Formula & Space group & Case & Method & Remark & Result & lab value \\
\hline
rutile hafnium oxide & P4$_2$/mnm, No. 136 & external pressure of 12 GPa & MACE-MPA-0+D3(BJ) (machine-learned potential) & - & V/N 12.0 Å3/atom & HfO2 (P21/c) at ambient pressure: volume = 11.53 Å³/atom (diffraction) \\
MoSi2-type TaNi$_2$ & - & external pressure of 10 GPa & WC & - & electronic DOS in a window of about ±0.2 eV centered on the Fermi energy 0.437 states/eV per atom; Fermi-surface average of v$_F$ 4.215 10⁵ m/s & - \\
thorium dodecaboride & Fm$\bar{3}$m, No. 225 & +2.4% (111) biaxial strain & CHGNet 0.3.0 (machine-learned potential) & - & V/N 8.7 Å3/atom & - \\
Sr2LaRuO6 & R-3 & - & DFT (PBEsol) & not the ground state & computed bandgap 0.24 eV & - \\